Compound, Symmetry, System, Method, Remark, Result, measured
InAuS3, "Cc, monoclinic", -, GGA-PBEsol, -, electron effective mass 0.71 m_e, -
HfZr2GeO8, P-4m2, at 2.5 GPa, GGA-PBE, -, lattice constant a 3.536 Å; lattice constant c 10.64 Å; density 7.013 g/cm³; mean distance to the nearest neighbour 2.015 Å; shortest distance from O to its first shell of neighbours 1.975 Å; longest distance from O to its first shell of neighbours 2.036 Å, -
Sr2TiN2Br2, "I4/mmm, tetragonal", -, r²SCANh, -, theoretical smallest direct gap 1.194 eV, -
alpha-tin monoxide, -, "+1.5% (001) biaxial strain, out-of-plane dimension fixed", PBE+D3(BJ), -, mean distance to the nearest neighbour 2.259 Å; shortest distance from O to its first shell of neighbours 2.259 Å; longest distance from O to its first shell of neighbours 2.259 Å, -
face-centered cubic potassium, -, -, r²SCAN, doubtful: it includes the strain energy of another functional's geometry, energy relative to the bcc structure -0.79 meV/atom, -
GeHf2O6, C222, "+1.5% biaxial strain in the (100) plane, other dimensions held", GGA-PBE, -, static dielectric constant 4.9, -
K3TaNb2O9, "Cm, monoclinic", (100)-plane biaxial strain: -1%, GGA-PBEsol, -, "energy relative to the unstrained cell 2.639 meV/atom; mean in-plane stress, positive in tension -3.347 GPa", -
α-Sn, Fd-3m, -, GGA-PBE, -, bulk modulus 36 GPa, bulk modulus = 42.5 GPa (semiconducting form)
SiO2 (silica), "I4/mcm, tetragonal", -, rev-vdW-DF2, -, volume 12.7 Å³/atom, "SiO2 (P3221): volume = 12.56 Å³/atom (298 K, diffraction)"
ThPt2, "Fd-3m, cubic", -, r²SCAN+rVV10, -, formation energy -1.06 eV/atom, -
MgZn2O3, "Cm, monoclinic", [100] axis strained uniaxially by +2.4%, DFT-LDA, -, electron effective mass 0.21 m_e, -
Chevrel-phase BaMo6S8, -, (0001)-plane biaxial strain: -1.6%, GGA-PBEsol, -, volume 18.4 Å³/atom, "unstrained BaMo6S8 (R-3): volume = 19.54 Å³/atom (177 K, diffraction)"
rock-salt TiN, Fm-3m, -, GGA-PBE, -, elastic constant C44 164.7 GPa; Poisson's ratio (Hill average) 0.225; longitudinal speed of sound in a polycrystal 9.897 km/s; transverse speed of sound in a polycrystal 5.897 km/s; elastic Debye temperature 914.0 K, "C44 = 163 GPa (cubic), Poisson's ratio = 0.222 (ceramic, hot isostatically pressed at 180 MPa, about 99.3% dense, vibrating discs), longitudinal speed of sound = 9.4 km/s (Brillouin scattering), transverse speed of sound = 5.72 km/s (Brillouin scattering), Debye temperature = 636 K (B1, calorimetric, computed per mole of metal atoms, not per mole of all atoms, low-temperature specific heat)"
ZnH2O2, -, nanosheet, GGA-PBEsol, -, height between the outermost atoms 3.982 Å; lattice constant a 3.178 Å; mean distance from the Zn site to its 6 nearest neighbours 2.100 Å, -
Ti3ScN, "Pm-3m, cubic", at 1.5 GPa, SevenNet-0 (machine-learned potential), -, volume 15.9 Å³/atom, -
MoN (molybdenum mononitride), "P6_3/mmc, hexagonal", (0001)-plane biaxial strain: +1%, GGA-PBE, -, lattice constant a 2.884 Å; lattice constant c 11.34 Å; density 8.946 g/cm³; mean distance to the nearest neighbour 2.171 Å; shortest distance from Mo to its first shell of neighbours 2.156 Å; longest distance from Mo to its first shell of neighbours 2.217 Å, unstrained MoN (phase not stated): density = 9180 kg/m³
Ga2AlAs3, "Imm2, orthorhombic", [010] axis strained uniaxially by -1.6%, GFN1-xTB (tight binding), -, "energy relative to the unstrained cell 1.539 meV/atom; uniaxial stress, positive in tension -1.360 GPa", -
alarsite (aluminum arsenate), -, [0001] axis strained uniaxially by -0.8%, GGA-PBE, -, theoretical smallest direct gap 3.874 eV, -
PbVCSn, P3m1, -, GGA-PBEsol, -, density of states within about 0.2 eV of the Fermi level 0.798 states/eV per atom; mean Fermi velocity 2.593 10⁵ m/s; spin polarisation near the Fermi level 39.83 %; largest spin moment on one atom 1.824 μB, -
ordered Na0.5Li0.5CoO2, "Pmm2, orthorhombic", [001] axis strained uniaxially by -0.8%, GGA-PBEsol, -, lattice constant a 2.846 Å; lattice constant b 3.888 Å; lattice constant c 6.786 Å; density 4.683 g/cm³; mean distance to the nearest neighbour 1.932 Å; shortest distance from Na to its first shell of neighbours 2.144 Å, -
PbSnO3 (lead metastannate), "P4mm, tetragonal", -, r²SCAN, -, electron effective mass 0.28 m_e, -
Ge2ZnO3, "P4mm, tetragonal", -, rev-vdW-DF2, -, hole mass (harmonic mean over directions) 0.965 m_e, -
NbWMo2S8, Cm, -, vdW-DF-cx, doubtful, density of states within about 0.4 eV of the Fermi level 0.241 states/eV per atom, -
CaAgZn, "C2/m, monoclinic", -, WC, -, volume 21.1 Å³/atom, -